First-principles data

compound, symmetry, system, method, remark, mean atomic volume [Å³ per atom], experiment
Hf2Zr2CN3, P3m1, at 4.5 GPa, PBEsol, -, 11.6, -
wurtzite manganese telluride, P6_3mc, -2% isotropic strain within the (10-10) plane, PBEsol, not the ground state, 30.1, unstrained MnTe (P63/mmc): volume 24.89 Å³/atom (diffraction)